{"compound": "ordered Hf₀.₅Zr₀.₅I₃", "space_group": "P6̄2m, no. 189", "method": "mBJ", "calculated Eg^dir − Eg (mBJ) [eV]": 0.00}
{"compound": "quadruple perovskite Cs₄Bi₂MnCl₁₂", "method": "r²SCAN+U+rVV10", "calculated lowest direct bandgap [eV]": 3.38}
{"compound": "LiTl", "space_group": "Pm3̄m, no. 221", "method": "r²SCAN", "D_calc [g/cm3]": 8.57, "energy relative to competing phases [meV atom⁻¹]": -27, "E_coh [eV atom⁻¹]": 2.08, "density of states at the Fermi level [per eV per atom]": 0.33}
{"compound": "TlBF₄", "space_group": "C2/c, no. 15", "method": "r²SCAN+rVV10", "volume [Å^3/atom]": 14, "expt.": "TlBF4 (Pnma): volume 16.17 Å³/atom (diffraction)"}
{"compound": "Tl₃InCl₆", "space_group": "P2₁/c, no. 14", "method": "r²SCAN+rVV10", "formation energy per atom [eV atom⁻¹]": -1.3}
{"compound": "KBePO₄", "space_group": "Pna2₁, no. 33", "method": "r²SCAN0", "volume [Å^3/atom]": 12, "expt.": "volume 12.51 Å³/atom (diffraction)"}
{"compound": "CsNa₅Te₃", "space_group": "P3̄m1, no. 164", "method": "r²SCAN+rVV10", "calculated lowest direct bandgap [eV]": 2.30}
{"compound": "K₂GeBr₆", "space_group": "Fm3̄m, no. 225", "method": "HSE", "calculated lowest direct bandgap [eV]": 1.49}